{"formula": "SrMg2AlGe", "sg": "I4mm", "xc": "PBEsol", "remark": "doubtful: the average over energy may be far from the value at the Fermi level itself, and can even change the other way", "D(E) averaged from about 0.4 eV below to about 0.4 eV above EF [states/eV per atom]": 0.345}
{"formula": "Ti2MnPt2CuMg2", "sg": "P-4m2", "xc": "PBEsol", "second-order elastic constant C33 [GPa]": 212.4, "second-order elastic constant C44 [GPa]": 89.93, "VRH Poisson's ratio": 0.300, "vL (polycrystal) [km/s]": 5.182, "polycrystalline transverse sound velocity [km/s]": 2.768, "Debye temperature derived from elastic moduli [K]": 378.4}
{"formula": "Cs2TlAlCl6", "sg": "Fm-3m", "xc": "TASK", "CBM effective mass [m_e]": 0.49}
{"formula": "RbCrS2O8", "sg": "P-3", "case": "+2.4% shear strain between [0001] and [1-100]", "xc": "HSE06", "maximum spin magnetic moment on a single atom [μ_B]": 2.850, "E(ε) − E(0) [meV/atom]": 0.514, "shear component of the stress tensor [GPa]": 0.477}
{"formula": "Sc3Pd2Al4", "sg": "P-6", "xc": "LAK", "remark": "doubtful: it includes the strain energy of another functional's geometry", "formation energy [eV per atom]": -0.71}
{"formula": "C20H20S2", "sg": "P-1", "case": "at 2 GPa", "xc": "HSE06+D3(BJ)", "remark": "doubtful", "directionally averaged hole effective mass (harmonic mean) [m_e]": 2.075}
{"formula": "Sc2Se3", "sg": "Immm", "xc": "r2SCAN+SOC", "computed lowest direct band-gap energy E_dir [eV]": 0.804, "expt.": "Sc2Se3 (Fddd): band gap 2.13 eV"}
{"formula": "Mn2Ge", "sg": "P63/mmc", "case": "uniaxially strained by -1% along [0001]", "xc": "r2SCAN", "magnetic moment [Bohr magnetons per atom]": 1.90}
{"formula": "ZrAgGa", "sg": "P63/mmc", "case": "lattice fixed to that of ZrCuGa", "xc": "r2SCAN", "D(E) averaged from about 0.2 eV below to about 0.2 eV above EF [states/eV per atom]": 0.677}
{"formula": "Sr2YRuO6", "sg": "C2/m", "xc": "PBEsol+SOC", "magnetic moment [Bohr magnetons per atom]": 0.30}
{"formula": "PbMgSn2SeS3", "sg": "Cm", "xc": "HSE06", "computed lowest direct band-gap energy E_dir [eV]": 1.326}
{"formula": "LaZn2GaAl", "sg": "Imm2", "case": "under 8 GPa", "xc": "r2SCAN", "computed band gap Eg [eV]": 0.00}
{"formula": "Ca3N2", "sg": "P63/mmc", "xc": "GW (G0W0 from r2SCAN)", "computed lowest direct band-gap energy E_dir [eV]": 2.217, "median optical transition energy E_med [eV]": 5.265, "expt.": "Ca3N2 (α, anti-bixbyite, Ia-3): band gap 1.55 eV"}
{"formula": "C5H4N2O3Te2", "sg": "P-1", "xc": "rVV10", "formation energy [eV per atom]": -0.29}
{"formula": "CsBe4As3", "sg": "P4/mmm", "xc": "RPA@r2SCAN", "formation energy [eV per atom]": -0.38}
{"formula": "Y5CoLi4", "sg": "P4/mmm", "xc": "r2SCAN", "computed band gap Eg [eV]": 0.00}
{"formula": "Y2ScInO6", "sg": "R-3", "xc": "GW (G0W0 from HSE06)", "computed lowest direct band-gap energy E_dir [eV]": 6.456, "median optical transition energy E_med [eV]": 10.47}
{"formula": "Ta2FeCu", "sg": "P4/mmm", "xc": "r2SCAN", "magnetic moment [Bohr magnetons per atom]": 0.27}
{"formula": "ScCu4Cd", "sg": "F-43m", "xc": "MACE-MPA-0 (machine-learned potential)", "minimum optical phonon frequency ω_min at the Γ point (imaginary modes negative) [cm⁻¹]": 91.30}
{"formula": "Ni2In-type BaF2", "case": "under 12 GPa", "xc": "r2SCAN", "strong-absorption onset (α = 10 μm⁻¹) [eV]": 8.030, "589 nm reflectivity [%]": 6.549, "refractive index at a wavelength of 589 nm": 1.688, "extinction coefficient at 589 nm": 0.000, "refractive index at a wavelength of 193 nm": 1.854, "extinction coefficient at 193 nm": 0.000, "expt.": "BaF2 (Fm-3m) at ambient pressure: refractive index 1.47 (nominal over transparency range)"}
{"formula": "Sc8Ru2ZnCd", "sg": "I4/mmm", "xc": "PBEsol", "theoretical density [g/cm^3]": 5.082, "average nearest-neighbor distance ⟨dNN⟩ [Å]": 2.841, "unit-cell parameter a [Å]": 4.522, "length of lattice vector c [Å]": 23.64, "average Cd-site bond length (8 nearest neighbors) [Å]": 2.958}
{"formula": "Mg7Se5Te2", "sg": "R3m", "xc": "MACE-MPA-0 (machine-learned potential)", "minimum optical phonon frequency ω_min at the Γ point (imaginary modes negative) [cm⁻¹]": 22.76}
{"formula": "Pb2SSe", "case": "two-dimensional crystal, in-plane εxx = εyy = +0.8%", "xc": "LDA", "remark": "doubtful", "directionally averaged hole effective mass (harmonic mean) [m_e]": 0.154, "E(ε) − E(0) [meV/atom]": 1.378, "average in-plane stress (tensile positive) [N/m]": 0.641}
{"formula": "Pt5NiCu4", "sg": "P4/mmm", "xc": "PBEsol", "unit-cell parameter a [Å]": 2.720, "length of lattice vector c [Å]": 17.83, "theoretical density [g/cm^3]": 16.22, "average nearest-neighbor distance ⟨dNN⟩ [Å]": 2.615}
{"formula": "Zr3SnSe2Te6", "sg": "P2/m", "xc": "HSE06", "remark": "doubtful: it includes the strain energy of another functional's geometry", "formation energy [eV per atom]": -0.92}
{"formula": "C20H8S2", "sg": "P21/c", "xc": "HSE06+D3", "average volume per atom [A^3/atom]": 10.9, "expt.": "volume 10.75 Å³/atom (173 K, diffraction)"}
{"formula": "Sc5Bi4Te", "sg": "I4/mmm", "xc": "SevenNet-0 (machine-learned potential)", "second-order elastic constant C44 [GPa]": 9.31, "VRH Poisson's ratio": 0.364, "vL (polycrystal) [km/s]": 3.308, "polycrystalline transverse sound velocity [km/s]": 1.528, "Debye temperature derived from elastic moduli [K]": 170.6}
{"formula": "CsTaF6", "sg": "R-3", "xc": "DD-r2SCANH", "computed band gap Eg [eV]": 12.99}
{"formula": "massicot (PbO)", "case": "ε = +2% along [010], all other strain components zero", "xc": "DD-RSH-CAM", "computed band gap Eg [eV]": 3.32, "expt.": "unstrained PbO (massicot (β), Pbcm): band gap 2.8 eV (approximate value)"}
{"formula": "BaMgSeSO8", "sg": "R3", "case": "under 7.5 GPa", "xc": "HSE06", "computed lowest direct band-gap energy E_dir [eV]": 6.770}
{"formula": "BaAg2SiO3Se", "sg": "Cmm2", "xc": "LDA", "remark": "doubtful: the gap is so narrow that the bands may be crossed or inverted", "computed band gap Eg [eV]": 0.14}
{"formula": "Pt3Pd2Cu", "sg": "P-3m1", "case": "under 3 GPa", "xc": "r2SCAN", "average volume per atom [A^3/atom]": 14.5}